DFT results

PBEsol predicts that N6 Nb3 Ti2 W1 (No. 156) has a N(E) within ~0.4 eV of EF of 0.445 states/eV per atom.
EAM (force field) predicts that Co3 Fe2 Ni2 Pt1 (No. 47) (ε_biax = -1% in the (001) plane) has an energy relative to the unstrained structure of 0.870 meV atom⁻¹ and an average of the two in-plane principal stresses (tension taken as positive) of -1.261 GPa.
CHGNet 0.3.0 (machine-learned potential) gives La2 Mg1 O4 (No. 139) a mean atomic volume of 14.9 Å3/atom.
rigid-ion Morse (force field) predicts that ordered Ba0.5Sr0.5ZrO3 (No. 123) (ε_biax = -2% in the (001) plane) has an energy relative to the unstrained structure of 17.20 meV atom⁻¹ and an average of the two in-plane principal stresses (tension taken as positive) of -9.977 GPa.
PBEsol gives Se5 Ta1 V1 (No. 6) a shortest Se–neighbor distance in the first coordination shell of 2.344 angstrom and a longest center-to-vertex distance in the Se coordination polyhedron of 2.513 angstrom.
HSE06@PBE predicts that ordered Si0.25Ge0.75O2 (No. 71) (6 GPa) has a theoretical Eg^dir of 4.511 eV.
r2SCAN gives villiaumite (sodium fluoride) an electron effective mass of 0.57 m_0.
PET-OMat-S (machine-learned potential) predicts that Ag1 Bi1 Cu1 Sn1 (No. 156) has a C44 of 18.60 GPa, a Poisson's ratio (Voigt–Reuss–Hill average) of 0.382, a vL (polycrystal) of 2.868 km/s, a polycrystalline transverse sound velocity of 1.253 km/s and a Debye temperature derived from elastic moduli of 147.8 K.
PBE predicts that spinel CuCr2Se4 has a magnetic moment of 0.74 μB per atom. Experimentally, it has a saturation moment per atom of 0.706 μB (normal spinel).
PBE predicts that TbMnGe2 (Immm) has a mean atomic volume of 19.0 Å3/atom.
PBEsol gives CSi2O6 (C2) an average C-site bond length (4 nearest neighbors) of 1.385 angstrom.
PBE+D3(BJ) gives ScB7N8 (Cm) (+3% uniaxial strain along [010], other dimensions held) an electron effective mass of 1.15 m_0.
AM05 gives Al1 Ga1 O3 (No. 167) a theoretical Eg^dir of 3.028 eV. Experimentally, Al1 Ga1 O3 (alloy, R-3c) has a band gap of 6.45 eV (film, XPS energy-loss onset).
MACE-MPA-0+D3(BJ) (machine-learned potential) predicts that wurtzite indium arsenide has a C44 of 19.37 GPa, a Poisson's ratio (Voigt–Reuss–Hill average) of 0.331, a Vickers hardness (empirical model) of 3.326 GPa, a vL (polycrystal) of 3.985 km/s, a polycrystalline transverse sound velocity of 2.005 km/s and a Debye temperature derived from elastic moduli of 218.5 K. In experiments on InAs (F-43m), the Poisson's ratio is 0.282 (isotropic average of measured elastic constants), the microindentation hardness is 380 kgf/mm², the longitudinal speed of sound is 4.28 km/s and the transverse speed of sound is 2.35 km/s. In experiments on InAs (sphalerite, F-43m), the Debye temperature is 249 K.
PBEsol gives tetragonal lead titanate (No. 99) (ε_biax = -1% in the (001) plane) (remark: doubtful) a unit-cell edge length c of 4.341 angstrom. Measurements on unstrained PbTiO3 (tetragonal perovskite, P4mm) find a = 3.902, c = 4.156 Å (single crystal, 298 K, neutron diffraction).
PET-OMat-S (machine-learned potential) gives Cs1 Fe1 La1 O6 Ta1 (No. 216) a mean atomic volume of 13.5 Å3/atom.
PBEsol predicts that Cs1 F6 Ti1 Tl1 (No. 156) (ε_[11-20] = -2%, uniaxial) has an energy relative to the unstrained structure of 0.709 meV atom⁻¹ and a uniaxial stress σ (positive in tension) of -0.535 GPa.
LDA predicts that Mo1 Nb1 Se3 Te1 (No. 156) (ε_biax = +0.8% in the (0001) plane) has a N(E) within ~0.2 eV of EF of 0.625 states/eV per atom, an energy relative to the unstrained structure of 1.394 meV atom⁻¹ and an average of the two in-plane principal stresses (tension taken as positive) of 1.455 GPa.
PET-MAD-S 1.6 (machine-learned potential) gives Al4 In1 N6 Sc1 (No. 8) a mean atomic volume of 11.7 Å3/atom.
HSE06@PBE predicts that Br4 Na2 Zn1 (No. 62) has a theoretical Eg^dir of 5.024 eV.
HSEsol gives Al1 Mn2 O4 (No. 74) a largest single-site spin moment (m_max) of 3.902 Bohr magnetons.
TPSS gives Fe1 Pd3 (No. 221) (lattice fixed to that of Ni3Fe) a theoretical VBM–CBM gap of 0.00 eV. As measured, unstrained Fe1 Pd3 (Fm-3m) has a band gap of 0 eV (a metal, no gap).
RPBE predicts that Fe3Si (Fm-3m) has a mean atomic volume of 11.4 Å3/atom. In the lab, it shows a volume of 11.34 Å³/atom (diffraction).
CHGNet 0.3.0 (machine-learned potential) gives CoCO3 (cobalt carbonate) (No. 167) (uniaxial [0001] strain of +3%, laterally clamped) a softest optical mode frequency at q = 0 (negative if unstable) of 70.96 cm-1.
MS2 gives H3 Mn1 Na1 (No. 221) (ε_biax = -0.75% in the (111) plane) (remark: not the ground state) a largest single-site spin moment (m_max) of 3.969 Bohr magnetons.
PBE gives Al1 Ga1 N3 Y1 (No. 8) (ε_[100] = +1.5%, uniaxial) a harmonic average of the effective mass of holes over crystal directions of 1.291 m_0, an energy relative to the unstrained structure of 1.430 meV atom⁻¹ and a uniaxial stress σ (positive in tension) of 2.415 GPa.
PBEsol gives Al1 Ga1 N1 Sb1 (No. 160) a density of 5.222 g cm⁻³, a nearest-neighbor distance averaged over all atoms of 2.117 angstrom, a lattice parameter a of 3.594 angstrom, a unit-cell edge length c of 19.83 angstrom and an average N-site bond length (4 nearest neighbors) of 2.058 angstrom.
PBE gives Pb3 Se9 Ti2 Zr1 (No. 164) a N(E) within ~0.4 eV of EF of 0.339 states/eV per atom.
LDA gives Ag2 Ba1 S2 (No. 164) a theoretical VBM–CBM gap of 0.77 eV.
HSE06@PBE gives ordered In0.1Ga0.1Al0.8As (No. 8) ((100) biaxial strain, ε∥ = +2%, ε⊥ = 0) a theoretical Eg^dir of 1.581 eV.
PBE predicts that hcp magnesium (No. 194) (4 GPa) has a N(E) within ~0.2 eV of EF of 0.399 states/eV per atom.
SevenNet-0+D3(BJ) (machine-learned potential) predicts that SrMgHfPbO6 (Pmm2) (remark: without LO-TO splitting) has a highest optical phonon frequency at Γ of 756 cm-1.